ordered SnNBr0.5I0.5 in No. 25 was studied in rev-vdW-DF2, where its volume per atom equals 23.1 A^3/atom.

Within r²SCAN, In3Ca7O2 in No. 65 (at 0.5 GPa) is found to have a volume per atom of 23.5 A^3/atom.

Within GGA-PBEsol, Zn5CdMgO7 in No. 160 (at 5 GPa) is found to have a volume per atom of 12.0 A^3/atom.

Within GGA-PBEsol, AgZn8 in No. 139 is found to have a volume per atom of 14.4 A^3/atom.

Within r2SCAN+D3(BJ), Y3RhAgPdGa3 in P-6 (+1.5% uniaxial strain along [11-20]) is found to have a volume per atom of 19.5 A^3/atom.

chalcopyrite AlCuS2 in No. 122 (+1% equibiaxial strain in (001)) was studied in PET-MAD-S 1.6 (machine-learned potential), where its volume per atom equals 18.5 A^3/atom. When unstrained AlCuS2 (I-42d) is measured, the volume is 18.57 Å³/atom (diffraction).

Within HSE, Sn4Zn2Ba3 in No. 12 (+2% equibiaxial strain in (001)) is found to have a volume per atom of 34.0 A^3/atom.

Zn2AuCdY4 in No. 25 was studied in SevenNet-0 (machine-learned potential), where its volume per atom equals 24.0 A^3/atom.